Computed values

| compound | space group | case | theory | remark | result | measured |
|---|---|---|---|---|---|---|
| TaS2 (tantalum disulfide) | - | atomically thin sheet | PBE | - | average DOS within approximately ±0.2 eV of the Fermi level 0.756 states/eV per atom | - |
| KMgSb | P4/nmm, tetragonal | - | PET-OMat-S (machine-learned potential) | - | cell volume per atom 32.6 A^3/atom | volume 31.65 Å³/atom (diffraction) |
| Gd5Si3C | P6_3/mcm, hexagonal | - | PBE+U | - | lattice parameter a 8.606 Å; c-axis lattice parameter 6.482 Å | - |
| TiSn3O8 | I-42m, tetragonal | - | PBE | without LO-TO splitting | top zone-centre optical mode 688 1/cm | - |
| Eu4YGa15 | R-3m, rhombohedral | - | PBE+U | - | cell volume per atom 21.5 A^3/atom | - |
| GeSnO4 | Cmmm | - | PBE | - | cell volume per atom 11.1 A^3/atom | - |
| ordered HgS0.8Se0.2 | Imm2, orthorhombic | - | SevenNet-0+D3(BJ) (machine-learned potential) | - | cell volume per atom 26.7 A^3/atom | - |
| wurtzite Si0.5Ge0.5 | - | - | LDA | - | isotropic shear modulus μ (Hill approximation) 61.76 GPa; E_Hill 149.5 GPa | - |
| Li4Sr | P6_3/mmc, hexagonal | +1.2% axial strain in the [0001] direction | WC | - | average DOS within approximately ±0.4 eV of the Fermi level 0.618 states/eV per atom | - |
| TaW3Ag | Cm, monoclinic | +2% axial strain along [001] at fixed cross-section | PBEsol | doubtful: the average over energy may be far from the value at the Fermi level itself, and can even change the other way | average DOS within approximately ±0.2 eV of the Fermi level 0.647 states/eV per atom | - |
| Pd3NiGe2Si2 | Pm, monoclinic | ε_biax = +2% in the (001) plane | MACE-MPA-0 (machine-learned potential) | - | strain-induced change in total energy 6.143 meV atom⁻¹; mean in-plane normal stress in the tension-positive convention 3.212 GPa | - |
| ordered Hf0.25Ti0.75O2 | Cmmm, orthorhombic | ε_biax = +0.5% in the (001) plane | PBEsol | - | strain-induced change in total energy 0.509 meV atom⁻¹; mean in-plane normal stress in the tension-positive convention 1.828 GPa | - |
| HfSTe | - | atomically thin sheet, under an in-plane biaxial strain of +2.4% | PBEsol | without LO-TO splitting | top zone-centre optical mode 277 1/cm | - |
| AgCu4NiSn2 | Pm | -0.8% biaxial strain in the (010) plane | r2SCAN | - | maximum first-shell bond length around tin 2.937 Å; strain component in the direction normal to (010) 0.834 % | - |
| HfS2 (hafnium disulfide) | - | atomically thin sheet | r2SCAN | without LO-TO splitting | top zone-centre optical mode 329 1/cm | - |
| ordered Mg0.2Zn0.8S | R3m, rhombohedral | -3.6% axial strain in the [11-20] direction | PBEsol | - | strain-induced change in total energy 7.409 meV atom⁻¹; stress along the uniaxial loading direction (positive for tension) -3.240 GPa | - |